Calculated properties

Within r2SCAN, cubic InRu$_2$W (Fm$\bar{3}$m) is found to have a volume per atom of 15.5 Å³ per atom.
Within LDA, Ti2Cu3Ag3 (P21/m) (2 + 2 superlattice) is found to have an electronic DOS in a window of about ±0.4 eV centered on the Fermi energy of 0.693 states/eV per atom.
Within HSE06, cubic perovskite CaNbO3 (Pm-3m) is found to have a computed energy gap of 0.00 eV.
cubic TiY$_3$O (Pm$\bar{3}$m) was studied in LDA (remark: doubtful), where its magnetic moment equals 0.00 μB/atom.
Na2SrS2 (P-3m1) was studied in PBEsol, where its volume per atom equals 24.2 Å³ per atom.
Within vdW-DF-cx, trigonal ordered NbTaAl$_{0.5}$Ga$_{0.5}$ (P$\bar{3}$m1) ((2+2) SL) is found to have a computed energy gap of 0.00 eV.
AgHgGa2O4 (P-6m2) was studied in r2SCAN, where its calculated density equals 8.417 g/cm3, its average distance from each atom to its closest neighbor equals 2.059 Å, its a-axis length equals 2.998 Å, its lattice constant c equals 12.97 Å and its average nearest-neighbor distance around Ga (CN = 6) equals 2.001 Å.
monoclinic TaMgCaN$_3$ (C2) was studied in MS-B86bl (remark: doubtful: it includes the strain energy of another functional's geometry), where its formation energy from the elements equals -0.98 eV/atom.
Within PET-OMAD-S (machine-learned potential), monoclinic BiSc$_3$SbTe (P2/c) ((2+2) SL) is found to have a volume per atom of 25.0 Å³ per atom.
Within PBEsol+DMFT, tetragonal PtCoZr$_4$ (I422) is found to have a largest paramagnetic-state d-shell local moment at long times of 0.215 Bohr magnetons, a largest instantaneous d-electron local moment of 1.452 Bohr magnetons and a quasiparticle mass enhancement factor m*/m$_b$ of 1.080.
monoclinic Cu$_2$LaCaSi$_2$Ge$_2$ (Cm) ((2+2) SL) was studied in WC (remark: doubtful: it includes the strain energy of another functional's geometry), where its formation energy from the elements equals -0.53 eV/atom.
Experimentally, BaZnO2 (P3121) has a volume of 16.84 Å³/atom (diffraction). rhombohedral BaZnO$_2$ (barium zincate) (R$\bar{3}$m) was studied in SevenNet-l3i5 (machine-learned potential), where its volume per atom equals 23.2 Å³ per atom.
Within HSE06, chalcopyrite AIS is found to have a hole eff. mass (directional harmonic avg.) of 0.440 m₀.
monoclinic AgPtRh (P2/m) ((1+1) SL) was studied in revTPSS, where its electronic DOS in a window of about ±0.4 eV centered on the Fermi energy equals 1.196 states/eV per atom.
Experiment gives PtCeSi (I41md) a = 4.202, c = 14.484 Å (LaPtSi type). Within r2SCAN, tetragonal PtCeSi (I4$_1$md) is found to have an a-axis length of 4.122 Å, a lattice constant c of 14.65 Å, a calculated density of 9.691 g/cm3, an average distance from each atom to its closest neighbor of 2.651 Å and an average nearest-neighbor distance around Pt (CN = 3) of 2.411 Å.
Within r2SCAN, rhombohedral ordered Ba$_{1.5}$Sr$_{1.5}$SnO (R$\bar{3}$m) ((1+1) SL) (remark: doubtful) is found to have an average nearest-neighbor distance around Ba (CN = 2) of 2.745 Å.
Within PET-OMat-S (machine-learned potential), LaAg2AlPb (P4/mmm) (2 + 2 superlattice) is found to have a bulk modulus B of 62 GPa.
Within PBEsol, cubic AlNiPdTi (F$\bar{4}$3m) is found to have a volume per atom of 13.6 Å³ per atom.
Within MACE-MPA-0 (machine-learned potential), CsRbKCu3AsP (R3m) (1 + 1 superlattice) is found to have a Hill shear modulus of 5.21 GPa, an E$_{VRH}$ of 13.63 GPa, an elastic modulus C$_{11}$ of 22.27 GPa, an elastic modulus C$_{12}$ of 2.51 GPa, an elastic modulus C$_{13}$ of 8.43 GPa and an elastic modulus C$_{33}$ of 24.71 GPa.
Within r2SCAN, tetragonal Ga$_2$WNb$_2$Ta (P4mm) ((1+1) SL) (remark: doubtful: two programs disagree under PBEsol) is found to have an imaginary part of the refractive index at 589 nm of 3.074.
tetragonal BaSe$_2$Te (P$\bar{4}$2$_1$m) was studied in WC (remark: doubtful: it includes the strain energy of another functional's geometry), where its formation energy from the elements equals -1.08 eV/atom.
trigonal ordered Mg$_2$Zn$_{0.5}$Hg$_{0.5}$As$_2$ (P3m1) ((1+1) SL) was studied in PET-OMat-S (machine-learned potential), where its bulk modulus B equals 54 GPa.
ZnInAsSe (R3m) was studied in SevenNet-0 (machine-learned potential), where its bulk modulus B equals 46 GPa.
Within LDA, cubic PdPtZr$_6$ (Pm$\bar{3}$) is found to have an electronic DOS in a window of about ±0.4 eV centered on the Fermi energy of 1.151 states/eV per atom.